First-principles data

| compound | symmetry | system | theory | calculated smallest direct gap [eV] | experiment |
|---|---|---|---|---|---|
| willemite-II silicon nitride | #220 | +1.5% [111] uniaxial strain | HSE06@PBE | 5.612 | unstrained Si3N4 (Fd-3m): band gap 5.05 eV |